Computed values

Formula & Symmetry & Case & observed & Method & Remark & Result \\
\hline
Mg$_{5}$ZnO$_{6}$ & P$\bar{3}$m1 & - & - & rigid-ion Morse (force field) & - & volume per atom 9.4 A^3/atom \\
ruthenium diarsenide (RuAs$_{2}$) & Pnnm & on the lattice of RuP2 & - & r2SCAN & without LO-TO splitting & highest-frequency Γ mode without LO–TO splitting 385 cm^-1 \\
GaAl$_{2}$Sb$_{3}$ & Imm2 & -2% uniaxial strain along [010] & - & PBE & - & CBM effective mass 0.14 m0 \\
ScTaInC & P$\bar{6}$m2 & - & - & PBE & doubtful: it includes the strain energy of another functional's geometry & formation energy per atom -0.56 eV/atom \\
cubic BZO & - & - & density 6.26 g/cm³ (pycnometry), a = 4.18 Å (cubic perovskite, single crystal XRD) & PBEsol & - & density 6.277 g cm⁻³; mean nearest-neighbor separation 2.264 Å; unit-cell edge length a 4.182 Å; mean bond length between the Ba site and its 12 nearest neighbours 2.957 Å \\
TiRu$_{2}$Al & P4/mmm & +3% uniaxial strain along [001] & - & PBE+SOC & - & N(E) within ~0.2 eV of E$_{F}$ 0.602 states/eV per atom; average v$_{F}$ 3.874 10⁵ m/s \\
Zr3TiNb2N6 & Pm & +3% uniaxial strain along [100] & - & PET-OMAD-S (machine-learned potential) & - & strain energy per atom 7.895 meV/atom; uniaxial stress (+ tensile, − compressive) 7.481 GPa \\
2H-NbSe2 & P63/mmc & +1% biaxial strain in the (0001) plane, other dimensions held & - & PBE+D3(BJ) & - & N(E) within ~0.2 eV of E$_{F}$ 0.893 states/eV per atom; strain energy per atom 2.240 meV/atom; average in-plane stress (tensile positive) 1.956 GPa \\